Computed values

At the DD-RSH-CAM level, MgTa2O6 (P4_2/mnm, No. 136) (+1.6% strain applied along the [110] axis) shows a calculated Eg of 5.50 eV. Experiment gives unstrained MgTa2O6 (P42/mnm) a band gap of 4.28 eV (absorption edge in optical transmission). At the DFT-HSE06 level, InNbO4 (P2/c) (at 2 GPa) shows a calculated Eg of 4.92 eV. At the TASK level, Ta8AlGaGe2 (P422, No. 89) shows a calculated Eg of 0.00 eV. At the DFT-PBEsol level, HfTi2 (P-62m) (on the lattice of HfZr2) shows a calculated Eg of 0.00 eV. According to PBE0, Li2SnGeSe3S (Cm) (-1.6% biaxial strain in the (100) plane) has a calculated Eg of 2.92 eV. According to PBE0, HfS2 (R-3m) (-1% uniaxial strain along [0001]) (remark: doubtful: the step to a band edge, which was taken from another method's bands, may not hold here) has a calculated Eg of 2.69 eV. In the lab, unstrained HfS2 (C6) shows a band gap of 1.96 eV (indirect). At the GW (G0W0 from HSE06) level, BiAlO3 (P4mm, No. 99) shows a calculated Eg of 3.22 eV. According to DFT-r2SCAN, HgBe3S2Te2 (P3m1, No. 156) has a calculated Eg of 0.00 eV. At the OFR2 level, BaAgGe (P-6m2, No. 187) shows a calculated Eg of 0.00 eV. At the evGW@r2SCAN level, Li3BrICl (Cc, No. 9) (+1.5% equibiaxial strain in (100)) shows a calculated Eg of 7.60 eV. At the DFT-HSE06 level, TlRhF6 (R-3, No. 148) shows a calculated Eg of 2.93 eV. At the DFT-HSE06 level, Ba6Sr2MgCa3 (Imm2, No. 44) shows a calculated Eg of 0.00 eV.